{"formula": "calcite-type CO3Zn", "xc": "RPBE, Reuss's bound, as under hydrostatic pressure", "B0 [GPa]": 94, "measured": "bulk modulus = 124 GPa (compression equation of state)"}
{"formula": "Ca3Fe2Si3O12", "sg": "Ia-3d", "xc": "optB86b-vdW", "remark": "in its own antiferromagnetic order", "net spin moment [μB per atom]": 0.00}
{"formula": "hcp Mg", "sg": "P63/mmc", "xc": "PBE+D3", "remark": "the same as without the splitting, since it has no polar mode", "highest Γ-point phonon frequency including LO-TO splitting [1/cm]": 273}
{"formula": "cubic CeSn3", "sg": "No. 221", "xc": "HSE06", "lattice parameter along the a axis [Å]": 4.746, "measured": "a = 4.72 Å (cubic)"}
{"formula": "fluorite CaF2", "xc": "optB88-vdW", "remark": "without LO-TO splitting", "ω_max(Γ) [1/cm]": 325, "measured": "highest zone-centre phonon = 323 cm⁻¹ (fluorite, single crystal, 300 K, Raman spectroscopy)"}
{"formula": "cotunnite (Cl2Pb)", "xc": "rev-vdW-DF2", "E_form [eV atom⁻¹]": -1.33, "measured": "formation enthalpy = -359 kJ/mol (orthorhombic)"}
{"formula": "LiH", "sg": "Fm-3m", "xc": "PBEsol", "C33 [GPa]": 90.4, "C44 [GPa]": 48.4, "C66 [GPa]": 48.4, "measured": "C44 = 46.37 GPa (single crystal, 298 K, 7Li isotope, adiabatic)"}
{"formula": "cubic BiGdPd", "sg": "No. 216", "xc": "PBE+D3", "B0 [GPa]": 84}
{"formula": "hexagonal Al5Co2", "sg": "No. 194", "xc": "r2SCAN+D4", "volume [Å³ per atom]": 13.3, "measured": "volume = 13.67 Å³/atom (diffraction)"}
{"formula": "c-BN", "xc": "BEEF-vdW", "shear modulus (isotropic average) [GPa]": 383, "orientation-averaged Young's modulus [GPa]": 853, "Poisson coefficient ν in the isotropic approximation": 0.113, "C11 [GPa]": 780, "C12 [GPa]": 161, "C13 [GPa]": 161, "measured": "shear modulus = 405 GPa (cubic, polycrystal, 298 K, binderless sintered, grain size 2-12 um), Young's modulus = 847 GPa (cubic), Poisson's ratio = 0.15 (cubic), C11 = 820 GPa (cubic, 298 K), C12 = 190 GPa"}
{"formula": "marcasite-type As2Ru", "case": "structure relaxed at the r²SCAN level", "xc": "HSE06", "calculated smallest direct gap [eV]": 1.56}
{"formula": "monoclinic B4C", "sg": "No. 8", "xc": "B3LYP", "Debye temperature TD [K]": 1571, "measured": "B4C (R-3m): Debye temperature = 1370 K (calorimetric)"}
{"formula": "DyCuGe", "sg": "P63mc", "xc": "HSE06+D3", "volume [Å³ per atom]": 17.7}
{"formula": "orthorhombic ClOTi", "sg": "No. 59", "xc": "vdW-DF-cx", "E_form [eV atom⁻¹]": -2.48, "measured": "formation enthalpy = -180 kcal/mol (298 K)"}
{"formula": "strontiofluorite (F2Sr)", "xc": "B3LYP", "Debye temperature TD [K]": 369, "measured": "Debye temperature = 380 K (from elastic constants, ultrasonic elastic constants at low temperature)"}
{"formula": "Fe2VSn", "sg": "Fm-3m", "xc": "PBE+D3", "E_form [eV atom⁻¹]": -0.09}